Simulation summary

Calculations on tetragonal Co4Cu3Ti (space group I4/mmm, tetragonal) with DFT-PBEsol yield a density of states N(E) averaged over approximately E_F ± 0.2 eV of 1.150 states/eV per atom, a spin polarization near the Fermi level of -60.71 %, a shear modulus (VRH average) of 77.53 GPa, a modulus of elasticity (Hill average) of 205.0 GPa, an elastic stiffness coefficient c11 of 265.6 GPa and an elastic stiffness coefficient c12 of 175.1 GPa. Calculations on L12 MnPt3 (space group Pm-3m) (+1.6% biaxial strain in the (110) plane, other dimensions held) with DFT (r2SCAN) yield a minimum optical phonon frequency ω_min at the Γ point (imaginary modes negative) of 108.7 cm⁻¹. Calculations on orthorhombic CuMo (space group Pmma, orthorhombic) with MACE-MPA-0 (machine-learned potential) yield a minimum optical phonon frequency ω_min at the Γ point (imaginary modes negative) of 23.67 cm⁻¹. Calculations on tetragonal La2MgNZn (space group P4/mmm, tetragonal) with PET-OMat-S (machine-learned potential) yield a ΔH_f of -0.6 eV atom⁻¹. Calculations on tetragonal FeGe3La (space group I4mm, tetragonal) with DFT-PBEsol yield a mean atomic volume of 18 Å^3/atom. Experiment gives it a volume of 19.01 Å³/atom (295 K, diffraction). Calculations on rhombohedral CSbTa6 (space group R-3, rhombohedral) with DFT-PBEsol yield a ΔH_f of -0.1 eV atom⁻¹. With GFN1-xTB (tight binding), we obtain for trigonal B2NP (space group P3m1, trigonal) a B_0 of 218 GPa. With LDA+SOC, we obtain for rhombohedral tantalum(II) oxide (space group R-3m, rhombohedral) a minimum optical phonon frequency ω_min at the Γ point (imaginary modes negative) of 186.2 cm⁻¹. Calculations on rhombohedral Al2InN4Sc (space group R-3m, rhombohedral) with DFT-PBEsol yield a ΔH_f of -1.1 eV atom⁻¹. Calculations on cubic AgInZr (space group F-43m, cubic) with DFT (LDA) yield a B_0 of 113 GPa. With hybrid DFT (HSE06), we obtain for rhombohedral Ge4PbSi3 (space group R3m, rhombohedral) (-0.75% (0001) biaxial strain) a calculated electronic band gap of 0.0 eV. Calculations on tetragonal AlVW (space group I4mm, tetragonal) with DFT-PBEsol yield an electrical resistivity at 300 K of 36 uOhm cm.